tungsten molybdenum sulfide (W3MoS8) (P-6m2); HSE06@PBE; calculated band gap: 1.41 eV [measured: Mo0.25W0.75S2 (alloy, P63/mmc): optical gap 1.9 eV (1 layer, reflectance contrast at room temperature)]
hafnium vanadium sulfide (HfVS4), two-dimensional (2D) nanosheet; DFT (PBE); work function: 5.78 eV